At the PBEsol level, tetragonal Nb₅SiAs₂ (I4/mcm, no. 140) shows an energy of formation of -0.69 eV per atom.
According to rMS-RPBEl, the (11-20) surface of Ni2CuAl4 (R-3m) (4.1 Å film) (remark: doubtful: it includes the strain energy of another functional's geometry) has a surface energy of 1.54 J/m².
At the MACE-MPA-0 (machine-learned potential) level, trigonal AuInBi (P3m1, no. 156) (remark: without LO-TO splitting) shows a top optical phonon of 112 cm⁻¹.
At the PBEsol level, B substituting for C (site 2 of 8) in WSi7C8 (Pm) (1 in 16) shows a density of states within about 0.4 eV of the Fermi level of 0.181 states/eV per atom.
At the r2SCAN level, tetragonal Ti₄NbRu₅ (P4/mmm, no. 123) shows an energy of formation of -0.73 eV per atom.
According to r2SCAN, Ni substituting for Ga in wurtzite GaN (P63mc) (1 in 18) has a lattice constant a of 3.181 Å, a lattice constant c of 5.181 Å, a mean distance from the doped site to its 4 nearest neighbours of 1.944 Å and a change in volume per atom of -0.160 %.
According to PBEsol, monoclinic MgHgZn₂Se₄ (Cm, no. 8) has an elastic Debye temperature of 212.4 K.
According to r2SCAN, tantalum replacing yttrium (Ta_{Y}) in cubic yttrium hexaboride (Pm3̄m, no. 221) (1 in 4) has a density of states within about 0.4 eV of the Fermi level of 0.162 states/eV per atom.
According to PBEsol, a (110)-oriented surface of tetragonal Nb₅Mo₄Co (P4/mmm, no. 123) (6.8 Å film) has a net moment of 0.04 μB per atom.
According to HSE06, hexagonal SrNi₂Zn₃ (P6/mmm, no. 191) has a density of states within about 0.4 eV of the Fermi level of 0.391 states/eV per atom.
Measurements on bulk SiO2 (P42/mnm) find an optical gap of 8.75 eV (single crystal, 290 K, optical absorption threshold). According to HSE06@PBE, a (100)-oriented surface of stishovite (silica) (P4₂/mnm, no. 136) (8.4 Å film) has a computed smallest direct gap of 6.742 eV.
At the r2SCAN level, a (100)-oriented surface of orthorhombic Ti₂VSi₂Ge (Cmmm, no. 65) (10.6 Å film) shows a mean distance to the nearest neighbour of 2.517 Å, a distance between the film's outermost nuclei of 9.645 Å and a shortest distance between two atoms of 2.400 Å.
At the vdW-DF2 level, a (100)-oriented surface of tetragonal In₄GaP₄As (I4̄m2, no. 119) (6.2 Å film) (remark: doubtful: it includes the strain energy of another functional's geometry) shows a surface energy of 0.60 J/m².
At the PBEsol level, germanium replacing aluminum (Ge_{Al}) in orthorhombic CrFe₂AlB₄ (Pmmm, no. 47) (1 in 4) shows a density of states within about 0.4 eV of the Fermi level of 0.516 states/eV per atom, a spin polarisation near the Fermi level of -11.90 %, a net spin moment of the cell of 9.671 μB and a largest spin moment on one atom of 1.111 μB.
According to BEEF-vdW, Se substituting for As (site 1 of 2) in Ga4PAs2Sb (Pm) (1 in 8) has a computed gap between filled and empty levels of 0.000 eV.
According to r2SCAN+rVV10, In substituting for Sn in a sheet of SnSeTe (1 in 8) (remark: doubtful) has a work function of 5.59 eV.
At the LDA level, a (112̄0)-oriented surface of rhombohedral Al₅PAsSb₃ (R3m, no. 160) (4.2 Å film) shows an electron affinity of 3.71 eV.
According to HSE06, Br substituting for Se in Ag3NO3Se (R3c) (1 in 4) (remark: doubtful: it includes the strain energy of another functional's geometry) has a substitution energy of 6.43 eV.
At the mTASK level, a (010)-oriented surface of orthorhombic LaIrAuAl₅ (Imm2, no. 44) (11.0 Å film) shows a work function of 3.62 eV.
According to TM, oxygen replacing nitrogen (O_{N}) (next to 6 Hf) in trigonal Hf₂ZrTiN₄ (P3m1, no. 156) (1 in 16) (remark: doubtful: it includes the strain energy of another functional's geometry) has a substitution energy of -1.62 eV.
At the r2SCAN level, the (110) surface of FePt5 (P4/mmm) (5.8 Å film) shows a density of states within about 0.2 eV of the Fermi level of 1.146 states/eV per atom, a spin polarisation near the Fermi level of -10.02 % and a largest spin moment on one atom of 3.559 μB.
According to r2SCAN, the (100) surface of WRuO4 (Cmmm) (10.2 Å film) has a density of states within about 0.2 eV of the Fermi level of 0.585 states/eV per atom.
At the r2SCAN+rVV10 level, a (100)-oriented surface of orthorhombic TaPt₂Ni (Pmmn, no. 59) (8.8 Å film) shows a density of states within about 0.2 eV of the Fermi level of 0.597 states/eV per atom.
At the r2SCAN+SOC level, a (001)-oriented surface of tetragonal Zr₄NbC₄ (I4/m, no. 87) (4.7 Å film) shows a density of states within about 0.2 eV of the Fermi level of 0.542 states/eV per atom.
At the PET-MAD-S 1.6 (machine-learned potential) level, triclinic In₂AgAuAs₄ (P1̄, no. 2) (remark: doubtful: it relaxed to a cell whose proportions differ from the given one's by over 8%) shows an energy of mixing from InAuAs2 and InAgAs2 in the C2/m structure of -4.265 meV/atom.
According to HSE12s, a neutral silicon vacancy (V_{Si}) in tetragonal Sr₂MnSi₂O₇ (P4̄2₁m, no. 113) (48-atom cell) has a computed gap between filled and empty levels of 1.404 eV, a net spin moment of the cell of 16 μB and a largest spin moment on one atom of 3.493 μB.
At the HSE06 level, the (11-20) surface of MoRhCo2 (P3m1) (8.0 Å film) shows a net moment of 1.17 μB per atom.
According to HISS, a (112̄0)-oriented surface of trigonal CsGaBiH (P3m1, no. 156) (13.6 Å film) has an ionization potential of 4.06 eV.
At the PBEsol level, tetragonal lithium thiophosphate (I4̄2m, no. 121) (remark: doubtful) shows a mean electron mass of 1.12 electron masses.
At the N12-SX level, a (100)-oriented surface of orthorhombic Tl₂TiO₃ (Pnma, no. 62) (18.9 Å film) (remark: doubtful: the cells may differ in a second way, such as a distortion that only some of them made, so their differences needn't come from the stated change) shows a computed band gap of 3.18 eV.
At the r2SCAN level, La3Ni4Si2 (C2/m) shows a computed band gap of 0.00 eV.
At the r2SCAN+D3(BJ) level, a neutral sulfur vacancy (V_{S}) in monoclinic CdHg₂S₂Se (C2, no. 5) (24-atom cell, from the pure elements) shows a defect formation energy of 1.71 eV.